DFT results

formula, symmetry, system, method, result, experimental value
MnIrTe, F-43m, -, DFT-r2SCAN, largest atom-resolved magnetic moment 3.97 μB; μ_0M_s 0.81 T; absolute spin polarisation at the Fermi level 81 %; min(E_non-FM) − EFM 20 meV per magnetic atom, -
Na2AgSb, Cmcm, -, DFT-r2SCAN, E_f -0.5 eV per atom, -
Mn3Bi2Sb, P63/mmc, -, DFT-r2SCAN, cell volume per atom 24 Å3/atom, -
R-phase BiFeO3, -, -, HSE06+D3, E_f -1.5 eV per atom, -
TlBiSe2, "R-3m, no. 166", -, DFT-PBE, E_f -0.5 eV per atom, -
MgMn3Rh4Te4, "P-4m2, no. 115", -, DFT-r2SCAN, bulk modulus K 110 GPa, -
NaCl-type TlI, -, -, "an optimally tuned hybrid (PBE-based, with a spin-orbit correction)", calculated difference between the minimum direct gap and the fundamental gap with the optimally tuned hybrid functional 0.00 eV, -
Hf3N4, P63/m, -, DFT-PBE, cell volume per atom 17 Å3/atom, Hf3N4 (I-43d): volume = 10.75 Å³/atom (diffraction)
Eu2SiO4, C2/m, -, "the Hubbard-I limit (on PBEsol, with multiplets scaled to measurement)", valency of the f-element ion within the Hubbard-I approximation 2, -
EuTaO4, C2/c, -, DFT-PBEsol, "Eg (PBEsol, f bands excluded, Hubbard-I valence) 4.1 eV", -
KCuGaF6, P4mm, -, DFT-r2SCAN, cell volume per atom 14 Å3/atom, KCuGaF6 (P21/c): volume = 13.52 Å³/atom (diffraction)
Ba2CeNbO6, "C2/m, no. 12", -, r2SCAN+U, E_f -3.4 eV per atom, -
2H delafossite CuCrO2, -, -, DFT-r2SCAN, net magnetization 0.0 μB per atom, -
Fe3Cl8, "C2, no. 5", -, DFT-r2SCAN, ρ_calc 2.79 g cm⁻³; decomposition energy ΔEd (compound minus competing phases) 18 meV per atom; cohesive energy Ec 3.29 eV per atom, -
CuScS2, "P1, no. 1", spin polarisation off, DFT-r2SCAN, cell volume per atom 18 Å3/atom, CuScS2 (P3m1): volume = 18.40 Å³/atom (diffraction)
NiCoMnF6, "Cmmm, no. 65", -, r2SCAN+U, net magnetization 0.1 μB per atom, -